r2SCAN+rVV10 with independent particles and r2SCAN+rVV10's gap gives vacancy-ordered double perovskite cesium platinum iodide an electronic contribution to the relative permittivity at the independent-particle level of 6.54 and a polarization anisotropy of the absorption onset of 0.00 eV. vdW-DF-cx predicts that α-SnO [P4/nmm] has a formation energy per atom of -1.4 eV atom⁻¹. As measured, it has a formation enthalpy of -280.7 kJ/mol (298 K). r2SCAN predicts that NbMnGe [P-62m, hexagonal] has a formation energy per atom of -0.4 eV atom⁻¹. PBEsol, harmonic gives ErPO4 [I41/amd] a lowest zone-centre optic phonon wavenumber calculated with PBEsol (negative when imaginary) of 114 cm⁻¹, a highest zone-centre vibrational frequency in PBEsol neglecting LO–TO splitting of 1045 cm⁻¹, a PBEsol-calculated frequency of the lowest-lying cell-doubling phonon (negative for an unstable mode) of 60 cm⁻¹, a most negative imaginary-mode wavenumber calculated with the PBEsol functional (0 if none) of 0 cm⁻¹, a maximum phonon frequency (PBEsol) of 1167 cm⁻¹ and an average phonon frequency (PBEsol) of 469 cm⁻¹. Experiment gives ErPO4 (I41/amd) a highest zone-centre phonon of 1058 cm⁻¹ (295 K, micro-Raman). HSE06 predicts that cesium silver indium chloride double perovskite has a formation energy per atom of -1.5 eV atom⁻¹. rev-vdW-DF2 predicts that NbOI3 (niobium oxytriiodide) [C2, monoclinic] has a computed E_gap of 0.7 eV. HSE06 gives tetragonal barium cyanamide a computed E_gap of 3.9 eV. r2SCAN gives Be4B2C [P-3m1, trigonal] a formation energy per atom of 0.0 eV atom⁻¹. r2SCAN+rVV10 gives ilmenite sodium antimonate [R-3, rhombohedral] a volume of 13 Å3/atom. When it is measured, the volume is 12.92 Å³/atom (diffraction). RPBE predicts that SrBi [P6_3/mmc, hexagonal] (compare: mixture) has a V_0 (RPBE) of 41.99 Å3/atom and an energy of formation E_f at the RPBE level of -0.816 eV atom⁻¹. r2SCAN gives Ag3NbS4 [P-43m, cubic] a volume of 28 Å3/atom. the Wannier-Mott model (on r2SCAN's masses and permittivity) gives Na2LuInO4 [C2/m, monoclinic] a Wannier-Mott exciton binding energy of 0.312 eV and a Wannier-Mott exciton radius of 6.6 Å. r2SCAN gives PaPt2B2C [I4/mmm] a formation energy per atom of -0.6 eV atom⁻¹. r2SCAN gives PbF4 (lead tetrafluoride) [I4/mmm, tetragonal] (remark: without LO-TO splitting) a highest optical phonon frequency at Γ of 602 cm⁻¹. r2SCAN predicts that Mg2Al2Se5 [P-3m1, trigonal] has a r2SCAN electronic dielectric constant of 5.37. r2SCAN gives ZrRhP [F-43m] a total magnetic moment per atom of 0.0 μB/atom. r2SCAN gives LaRhBi [F-43m, cubic] a formation energy per atom of -0.8 eV atom⁻¹. r2SCAN predicts that Lu3Si4H2 [P-62m, hexagonal] has a computed E_gap of 0.0 eV. r2SCAN predicts that WCo2P3 [P-6m2, hexagonal] has a total magnetic moment per atom of 0.0 μB/atom. r2SCAN gives Zr4RuP [P4/mcc] a formation energy per atom of -0.7 eV atom⁻¹. HSE06 predicts that NaLiBa2F6 [Fm-3m, cubic] has a computed direct gap E_g^dir of 8.48 eV. r2SCAN gives Pt4B3 [P-3m1, trigonal] a computed E_gap of 0.0 eV. HSE06 predicts that double perovskite Cs2NaScCl6 [Fm-3m] has a computed E_gap of 5.5 eV. r2SCAN+D4 gives MoP2Se2 [P3m1, trigonal] a volume of 21 Å3/atom. r2SCAN+rVV10 predicts that CdSnSiSe4 [I-4, tetragonal] has a D_calc of 5.33 g/cm³ and a cohesive energy (E_coh) of 3.42 eV atom⁻¹. r2SCAN predicts that Ga3AsS3 [Amm2, orthorhombic] has a volume of 22 Å3/atom. r2SCAN gives TiSe2 (titanium diselenide) [R-3m, rhombohedral] a D_calc of 4.45 g/cm³, a formation energy with respect to competing phases of 14 meV/atom, a cohesive energy (E_coh) of 4.53 eV atom⁻¹ and a density of states at the Fermi level of 0.17 per eV per atom. Experiment gives TiSe2 (P-3m1) a cohesive energy of 4.49 eV per atom (heats of formation). Experiment gives TiSe2 (hexagonal, P-3m1) a density of 5.26 g/cm³. r2SCAN with spin-orbit coupling predicts that Bi2CdHfO6 [R3] has a ΔE_valley (VBM, r2SCAN) of 15 meV. r2SCAN gives NaNiH2 [P4/mmm] a total magnetic moment per atom of 0.0 μB/atom. r2SCAN+rVV10 predicts that RbAgCdAs4 [I-4m2] has a total magnetic moment per atom of 0.0 μB/atom. r2SCAN+rVV10 gives SnSO4 (stannous sulfate) [P2_1/m, monoclinic] (remark: without LO-TO splitting) a highest optical phonon frequency at Γ of 1133 cm⁻¹. anisotropic Eliashberg theory in PBEsol gives Ca2HgGa [Fm-3m, cubic] an anisotropic Eliashberg T_c of 0.4 K.